We ran GGA-PBE on dimagnesium silicate (space group Fd$\bar{3}$m) and found that its volume is 10 Å^3/atom. In the lab, it shows a volume of 9.36 Å³/atom (diffraction).

We ran TPSS on yttrium monoaluminate (space group R3m) (on the lattice of ScAlO3) and found that its hole conductivity effective mass (directional harmonic mean) is 0.830 m₀.

When lead metastannate (space group P4mm) is calculated with GW (G0W0@PBE), the theoretical minimum direct band gap is 3.337 eV. As measured, PbSnO3 (Fd-3m) has a band gap of 2.8 eV (powder, UV-vis diffuse reflectance).

When HfCrTiN$_{3}$ (space group Imm2) is calculated with GGA-PBEsol, the density ρ is 9.029 g/cm3, the average nearest-neighbor distance is 2.090 Å, the lattice parameter a is 3.038 Å, the lattice parameter b is 4.314 Å, the unit cell dimension c is 8.991 Å and the average Cr-site bond length (6 nearest neighbors) is 2.121 Å.

We ran GGA-PBEsol on rock-salt sodium hydride (+1% biaxial strain in the (001) plane) and found that its density ρ is 1.425 g/cm3, its average nearest-neighbor distance is 2.385 Å, its d$_{min}$(H–first shell) is 2.385 Å, its first-shell H bond distance (max.) is 2.421 Å and its lattice strain Δd/d$_{0}$ of the (001) planes is -0.520 %. As measured, unstrained NaH (Fm-3m) has a density of 1.36 g/cm³ (298 K).

We ran MACE-MPA-0+D3(BJ) (machine-learned potential) on AgCuAl$_{2}$Se$_{4}$ (space group I$\bar{4}$) and found that its lowest optical-branch frequency at the BZ center (negative for an imaginary mode) is 32.98 cm⁻¹.

We ran GGA-PBEsol on MnZnTe$_{2}$ (space group R3m) (remark: not the ground state) and found that its E$_{f}$ is -0.1 eV/atom.

We ran PBE+D3 on GeO2 (space group Fddd) and found that its conduction-band effective mass is 0.40 m₀.

When K$_{2}$TaNbO$_{6}$ (space group R3m) (at 4 GPa) is calculated with r²SCAN, the density ρ is 5.936 g/cm3, the average nearest-neighbor distance is 2.099 Å and the average K-site bond length (6 nearest neighbors) is 2.787 Å.

When CdSnSb$_{2}$ (space group R3m) is calculated with GGA-PBE, the D(E) averaged from about 0.2 eV below to about 0.2 eV above E$_{F}$ is 0.243 states/eV per atom, the mean Fermi velocity ⟨v$_{F}$⟩ is 4.286 10⁵ m/s, the shear modulus (VRH average) is 12.51 GPa, the isotropic Young's modulus in the Voigt–Reuss–Hill (VRH) scheme is 33.51 GPa, the stiffness matrix element C11 is 56.40 GPa and the stiffness matrix element C12 is 33.38 GPa.

We ran AM05 on B2 CoFe and found that its D(E) averaged from about 0.2 eV below to about 0.2 eV above E$_{F}$ is 0.755 states/eV per atom, its electron spin polarization in an energy window around E$_{F}$ is -64.87 %, its shear modulus (VRH average) is 101.1 GPa, its isotropic Young's modulus in the Voigt–Reuss–Hill (VRH) scheme is 262.6 GPa, its stiffness matrix element C11 is 294.4 GPa and its stiffness matrix element C12 is 178.6 GPa.

When Hf2TiO6 (space group Immm) is calculated with GGA-PBEsol (remark: doubtful: it includes the strain energy of another functional's geometry), the E$_{f}$ is -3.3 eV/atom.

We ran rSCAN on TiNbN$_{2}$ (space group P4/mmm) (+3% shear strain between [110] and [001]) and found that its D(E) averaged from about 0.2 eV below to about 0.2 eV above E$_{F}$ is 0.454 states/eV per atom and its mean Fermi velocity ⟨v$_{F}$⟩ is 7.782 10⁵ m/s.

When TaReTe$_{4}$ (space group P$\bar{3}$m1) (at 6 GPa) is calculated with LDA, the D(E) averaged from about 0.4 eV below to about 0.4 eV above E$_{F}$ is 0.777 states/eV per atom.

When fluorite-type CoSi2 (space group Fm-3m) is calculated with GGA-PBE, the lowest optical-branch frequency at the BZ center (negative for an imaginary mode) is 329.9 cm⁻¹.

When Cu2GaInO4 (space group P-3m1) is calculated with SevenNet-0 (machine-learned potential), the stiffness matrix element C44 is 13.65 GPa.

When BiSbNb$_{2}$Cl$_{16}$ (space group C2) (+3% uniaxial strain along [010]) is calculated with PET-OMat-S+D3(BJ) (machine-learned potential), the volume is 29 Å^3/atom.

We ran PET-OMAD-S (machine-learned potential) on Nb$_{2}$MoN$_{3}$ (space group P$\bar{3}$m1) and found that its volume is 10 Å^3/atom.

We ran MACE-MPA-0 (machine-learned potential) on Heusler Ni$_{2}$MnSn (space group Fm$\bar{3}$m) (-0.8% biaxial strain in the (111) plane) and found that its E(ε) − E(0) is 1.705 meV per atom and its mean in-plane stress σ$_{∥}$ (positive = tensile) is -2.479 GPa.

When cubic lanthanum(III) oxide (space group Ia$\bar{3}$) is calculated with MACE-MPA-0 (machine-learned potential), the volume is 19 Å^3/atom. Experiment gives La2O3 (Ia-3) a volume of 18.62 Å³/atom (diffraction).

We ran GGA-PBEsol on PbGe (space group F$\bar{4}$3m) (-1.6% uniaxial strain along [111]) and found that its D(E) averaged from about 0.2 eV below to about 0.2 eV above E$_{F}$ is 0.160 states/eV per atom, its mean Fermi velocity ⟨v$_{F}$⟩ is 8.126 10⁵ m/s, its E(ε) − E(0) is 1.941 meV per atom and its uniaxial stress σ (positive in tension) is -1.200 GPa.

We ran SevenNet-0 (machine-learned potential) on stannous oxide (space group Pmn2$_{1}$) (remark: doubtful: it includes the strain energy of another functional's geometry) and found that its E$_{f}$ is -1.2 eV/atom. Experimentally, SnO (P4/nmm) has a formation enthalpy of -68.4 kcal/mol, or -1.48 eV/atom (single crystal, 298 K).

When Ba2TiRuO6 (space group P4/mmm) is calculated with WC, the net spin moment is 0.0 μB per atom.

When Mn$_{3}$InC (space group Pm$\bar{3}$m) is calculated with GGA-PBE (remark: doubtful), the E$_{f}$ is 0.0 eV/atom.

When aluminium niobate (space group P$\bar{4}$m2) (on the lattice of TiNbO4) is calculated with GGA-PBE, the theoretical minimum direct band gap is 1.880 eV.

When SrLuCuS$_{3}$ (space group Cmcm) is calculated with BLYP, the volume is 23 Å^3/atom. In the lab, SrLuCuS3 (Cmcm) shows a volume of 21.15 Å³/atom (298 K, diffraction).

When WMo2Si6 (space group C222) (-1% biaxial strain in the (010) plane) is calculated with GGA-PBEsol, the first-shell Si bond distance (max.) is 2.674 Å and the lattice strain Δd/d$_{0}$ of the (010) planes is 0.519 %.

When YSc2In2N5 (space group R-3m) (+1% biaxial strain in the (11-20) plane, other dimensions held) is calculated with GGA-PBEsol (remark: doubtful), the conduction-band effective mass is 0.56 m₀.

We ran GGA-PBE on PtRuGeSi (space group Pmc2$_{1}$) and found that its volume is 15 Å^3/atom.

When LiBiS$_{2}$ (space group P4/mmm) (+1.5% biaxial strain in the (001) plane) is calculated with GGA-PBE, the lattice parameter a is 4.066 Å, the unit cell dimension c is 5.429 Å, the density ρ is 5.182 g/cm3, the average nearest-neighbor distance is 2.714 Å, the d$_{min}$(S–first shell) is 2.714 Å and the first-shell S bond distance (max.) is 2.875 Å.

When MgCdZn2S4 (space group P3m1) (-3% uniaxial strain along [0001]) is calculated with GGA-PBEsol, the average strain perpendicular to the loading direction is 0.947 %.

We ran GGA-PBE on Mg3Be3Zn2S8 (space group C2/m) and found that its theoretical minimum direct band gap is 1.852 eV.